First-principles data

We ran HSE06+D3(BJ) on a 2D slab of ordered ZrS0.5Se0.5Te (Pm) (3-layer stack) and found that its ionization potential is 5.08 eV. When Sc2WBiO8 (Cmmm) is calculated with GGA-PBEsol, the cell volume per atom is 12.4 Å3/atom. When FeSi4As4 (P1) is calculated with HSE, the cell volume per atom is 17.8 Å3/atom. We ran r²SCAN on ordered Zr0.625Ti0.375Se (Cm) and found that its cell volume per atom is 19.6 Å3/atom. When the (110) surface of V2CrCo (P4/mmm) (4.1 Å film) is calculated with GGA-PBEsol, the theoretical VBM–CBM gap is 0.00 eV. When CsMnInCl6 (P312) is calculated with GGA-PBEsol, the magnetic moment per atom is 0.56 μ_B/atom. When Hg at the In position in Au5In (P4/mmm) (1 in every 4 substituted) is calculated with HSE, the N(E) within ~0.4 eV of EF is 0.268 states/eV per atom. When the ScHfN(11-20) surface (P3m1) (6.4 Å thin film) is calculated with r2SCAN+SOC, the workfunction is 3.25 eV. We ran PET-OMAD-S (machine-learned potential) on Ga4AlPSb4 (Imm2) and found that its cell volume per atom is 26.7 Å3/atom. We ran WC on Ag3Te (P63/mmc) and found that its N(E) within ~0.2 eV of EF is 0.207 states/eV per atom. When N at the Se position (site 5 of 7) in W3ReSSe7 (Pm) (7.14% N doping) is calculated with r2SCAN+rVV10 (remark: doubtful), the total magnetic moment per cell is 0.376 μ_B. When LaFe2Si (R-3m) is calculated with r²SCAN, the formation energy from the elements is -0.24 eV/atom. When LaScAs2Te2 (Pmn21) is calculated with GGA-PBEsol, the mixing enthalpy with respect to Pnma ScAsTe and Pnma LaAsTe is 17.27 meV atom⁻¹. We ran r²SCAN on the Ni2HfGe2(100) surface (I4/mmm) (3.8 Å thin film) and found that its ⟨dNN⟩ is 2.363 Å, its film thickness t from the outermost nuclear positions is 2.666 Å and its shortest interatomic contact is 2.280 Å. When Ta at the Ir position (13-fold site) in Ir3Si (I4/mcm) (1 in every 24 substituted) is calculated with TASK, the N(E) within ~0.4 eV of EF is 0.472 states/eV per atom. When the (100) surface of La2Rh2Au (P4/mbm) (3.7 Å film) is calculated with N12, the workfunction is 2.37 eV. When Ag at the Cu position (12-fold site) in Hf3Cu4Si2 (P-62m) (1 in every 12 substituted) is calculated with r²SCAN, the cell parameter a is 6.296 Å, the c-axis lattice parameter is 3.966 Å, the doped-site bond distance d_avg, averaged over the 12 nearest neighbours is 2.802 Å and the ΔV/V (per-atom volumes) is 1.453 %. When Ga at the Ge position (site 2 of 2) in MgSnGe2O6 (R3) (1 in every 8 substituted) is calculated with HLE16, the theoretical largest energy gap near the Fermi level is 3.118 eV and the theoretical HOMO-LUMO gap is 0.000 eV. We ran AM05 on HP2-silicon disulfide (P21/c) (remark: doubtful: it includes the strain energy of another functional's geometry) and found that its formation energy from the elements is -0.62 eV/atom. Experimentally, SiS2 (Ibam) has a formation enthalpy of -250 kJ/mol (298 K, thermochemical tables). We ran HSE on Ga substituting for Sn (next to 4 Hf, 4 Nb and 1 Zr) in HfZrNb2Sn2 (I4mm) (1 in 10) and found that its substitutional energy is -0.07 eV. We ran r²SCAN on La2Pd3InSn4 (P-4m2) and found that its N(E) within ~0.4 eV of EF is 0.374 states/eV per atom. When MgB2S4 (I4/m) is calculated with PBEsol+D3, the electron band mass is 0.66 m_0. When BaAl2Ga2O7 (P63/m) is calculated with HSE, the mass per unit volume is 5.021 g/cc, the ⟨dNN⟩ is 1.887 Å, the cell parameter a is 5.014 Å, the c-axis lattice parameter is 13.45 Å, the mean interatomic distance between gallium and its 4 nearest neighbouring atoms is 1.978 Å and the mean interatomic distance between aluminum and its 4 nearest neighbouring atoms is 1.772 Å. We ran HSE on a neutral As vacancy (site 2 of 6) in Ga7PAs6 (R3m) (simulation box of 42 atoms) and found that its theoretical largest energy gap near the Fermi level is 0.494 eV and its theoretical HOMO-LUMO gap is 0.000 eV. When Rb at the Na position in Na2RuF6 (P-31m) (1 in every 6 substituted) is calculated with r²SCAN, the cell parameter a is 5.561 Å, the c-axis lattice parameter is 4.563 Å, the doped-site bond distance d_avg, averaged over the 6 nearest neighbours is 2.684 Å and the ΔV/V (per-atom volumes) is 3.896 %. We ran r²SCAN on PdSeS (P213) and found that its mass per unit volume is 6.410 g/cc, its ⟨dNN⟩ is 2.319 Å, its cell parameter a is 6.085 Å, its mean interatomic distance between selenium and its 4 nearest neighbouring atoms is 2.508 Å and its mean interatomic distance between sulfur and its 4 nearest neighbouring atoms is 2.452 Å. When Sr at the Y position (site 1 of 2) in Y6PAs5 (C2/m) (1 in every 18 substituted) is calculated with MACE-MPA-0 (machine-learned potential), the substitutional energy is 1.52 eV. We ran PET-MAD-S 1.6 (machine-learned potential) on ordered Cs0.5K0.5MgSb (P4mm) and found that its elastic stiffness c44 is 9.81 GPa, its Hill-averaged Poisson ratio is 0.218, its aggregate compressional wave velocity VP is 3.118 km/s, its aggregate shear-wave velocity VS is 1.873 km/s and its Debye temperature from elastic constants is 189.4 K. When a 2D slab of GeGaSbSe (P3m1) (1-layer) is calculated with optB86b-vdW, the directional harmonic mean hole mass ⟨1/mh*⟩⁻¹ is 0.122 m_0. When ordered MoGe0.5Si1.5 (P4mm) is calculated with MACE-MPA-0 (machine-learned potential), the cell volume per atom is 14.0 Å3/atom. When B8 aluminum phosphide is calculated with HSE (remark: doubtful), the N(E) within ~0.4 eV of EF is 0.156 states/eV per atom. We ran SCAN+rVV10 on Sc at the Y position (next to 1 Sn, 6 Y and 7 Zn) in Y6Zn5Sn (Immm) (16.7% Sc doping) and found that its N(E) within ~0.4 eV of EF is 0.658 states/eV per atom.